Computed values

crystal & space group & experimental value & method & average volume per atom [Å^3/atom] \\
\hline
ReSeI & I$\bar{4}$m2 & - & optB86b-vdW & 24.0 \\
KAgTe & I4$_1$/amd & - & DFT (PBE) & 48.8 \\
LiBe$_2$H$_5$ & C222$_1$ & - & DFT (PBE) & 8.8 \\
Zn₂Os(CN)₆ & P3̄1m & - & r2SCAN meta-GGA & 13.5 \\
RhSiAs & Pmn2$_1$ & - & r2SCAN+rVV10 & 16.0 \\
MgNiO$_2$ & P4/mmm & - & r2SCAN+U+rVV10 & 9.1 \\
Pd$_6$BeZn$_2$Tl & P4/nmm & - & r2SCAN meta-GGA & 14.4 \\
CsCdAlSe3 & P2221 & - & r2SCAN meta-GGA & 29.8 \\
Ti$_2$Co$_4$CdSn & R$\bar{3}$m & - & DFT (PBEsol) & 13.3 \\
KMn2PS & I4mm & - & r2SCAN+rVV10 & 21.3 \\
GaTeCl & Pnnm & volume = 28.80 Å³/atom (diffraction) & DFT (PBE) & 33.1 \\
Cs$_2$Pt$_3$S$_4$ & Fmmm & volume = 26.22 Å³/atom (diffraction) & HSEsol & 26.5 \\
LiAu$_4$ & I4/m & - & DFT (PBE) & 17.2 \\
TiV$_2$Cl$_6$ & C2/m & - & r2SCAN+rVV10 & 20.9 \\
EuNiP & P6$_3$/mmc & - & r2SCAN meta-GGA & 18.4 \\
TlAg$_3$O$_3$ & P$\bar{6}$2m & - & r2SCAN meta-GGA & 16.8 \\
Be$_5$As$_2$Se$_2$ & P$\bar{4}$m2 & - & r2SCAN meta-GGA & 15.8 \\
CsLiZnS2 & I-4m2 & - & r2SCAN+rVV10 & 22.6 \\
AgNi$_4$O$_5$ & C2/m & - & r2SCAN meta-GGA & 9.7 \\
KLa2NiO5 & P21/c & - & r2SCANh & 14.8 \\
MnCl & R-3m & - & r2SCAN+U+rVV10 & 21.6 \\
LaLu$_2$BiO$_6$ & Pmc2$_1$ & - & r2SCAN meta-GGA & 14.5 \\
cadmium selenite & Pnma & volume = 13.43 Å³/atom (298 K, diffraction) & r2SCAN meta-GGA & 13.6 \\
CuCdBS$_3$ & Cc & - & HSEsol & 16.8 \\